Crystal; Symmetry; System; Method; Remark; Result; experiment
vacancy-ordered double perovskite Cs2SnCl6; -; -; DFT-PBEsol; without LO-TO splitting; highest Γ-point phonon frequency 293 cm-1; highest zone-centre phonon = 308 cm⁻¹ (vacancy-ordered double perovskite, powder, Raman spectroscopy)
cubic TaC; -; pressurized to 2 GPa; PET-OMAD-S (machine-learned potential); -; "vL (polycrystal) 5.981 km s⁻¹; polycrystalline transverse sound velocity 3.279 km s⁻¹; Debye temperature from elastic constants 491.3 K"; TaC (NaCl type, Fm-3m) at ambient pressure: Debye temperature = 616 K (calorimetric)
Ta2Mo3; #166; -; DFT-PBEsol; -; formation enthalpy -0.17 eV atom⁻¹; -
AuCu2In; P-3m1; -; LDA+SOC; doubtful; "density of states within about 0.2 eV of the Fermi energy 0.371 states/eV per atom; average band velocity magnitude at EF 7.223 10⁵ m/s"; -
zinc blende ZnO; -; pressurized to 10 GPa; DFT-PBEsol; -; computed electronic band gap 0.69 eV; ZnO (zinc blende, F-43m) at ambient pressure: band gap = 3.27 eV
hexagonal diamond Sn; #194; -; DFT-PBEsol; -; "Hill-averaged shear modulus GH 22.79 GPa; polycrystalline Young's modulus (Hill) 57.95 GPa; single-crystal elastic constant C11 75.79 GPa; single-crystal elastic constant C12 29.25 GPa; single-crystal elastic constant C13 20.64 GPa; single-crystal elastic constant C33 87.94 GPa"; "Sn (I41/amd): shear modulus = 18.4 GPa (cast); Sn (tetragonal, I41/amd): Young's modulus = 54.3 GPa (polycrystal)"
hexagonal TiB2; -; -; DFT-PBEsol; doubtful; resistivity ρ at 300 K 6.4 μΩ·cm; resistivity = 6.6 μΩ cm (single crystal, 298 K, four-point ac impedance)
zinc blende BP; -; -; DFT-PBEsol; -; "lattice parameter along the a axis 4.523 Å; ρ_calc 3.000 g/cm^3; mean distance to the closest neighbouring atom 1.958 Å; distance from boron to the closest atom in its first coordination shell 1.958 Å; maximum first-shell B–neighbour separation r_max 1.958 Å"; a = 4.538 Å, density = 2.97 g/cm³ (sphalerite, theoretical (X-ray) density)
Al3N2P; #44; -; PBE+D3(BJ); doubtful: it includes the strain energy of another functional's geometry; formation enthalpy -1.03 eV atom⁻¹; -
GaBP2; #115; -; PBEsol on HSE06 bands + spin-orbit coupling; doubtful; "ab-plane electron mobility μe at room temperature 889.4 cm²/(V s); electron mobility (strain-plane average, 300 K) 889.4 cm²/(V s); out-of-plane (c-axis) hole mobility at room temperature 731.9 cm²/(V s); μh (300 K, perpendicular to the strained plane) 731.9 cm²/(V s)"; -
zinc-blende AlP; F-43m; -; GW (G0W0@PBE); -; computed electronic band gap 2.31 eV; band gap = 2.5 eV (4 K, excitonic edge of the indirect gap)
MgAl2O4 spinel; -; -1.5% biaxial strain parallel to (001); DFT-PBEsol; -; "ρ_calc 3.597 g/cm^3; mean distance to the closest neighbouring atom 1.911 Å; distance from oxygen to the closest atom in its first coordination shell 1.907 Å; maximum first-shell O–neighbour separation r_max 1.935 Å; strain perpendicular to the (001) plane 1.697 %"; unstrained MgAl2O4 (Fd-3m): density = 3.58 g/cm³ (293 K)